Computed values

Crystal & Space group & Case & Theory & Remark & Result & experiment \\
\hline
Co3Ti3SiGe2 & P-6 & - & PBEsol & - & net moment 0.02 μB/atom & - \\
Nb3C2I & P-3m1 & neutral B_i defect, 24-atom host supercell, chemical potentials taken from the elemental phases & PBE & doubtful: it includes the strain energy of another functional's geometry & defect formation energy 2.25 eV & - \\
CrSiTe3 & R-3 & - & LDA & - & net moment 0.60 μB/atom & saturation moment per atom 0.56 μB (single crystal, 2 K, vibrating sample magnetometry) \\
rocksalt lithium chloride & Fm-3m & (110) slab, 3.6 Å thick film & PBE+D3(BJ) & - & ionization energy 7.00 eV & - \\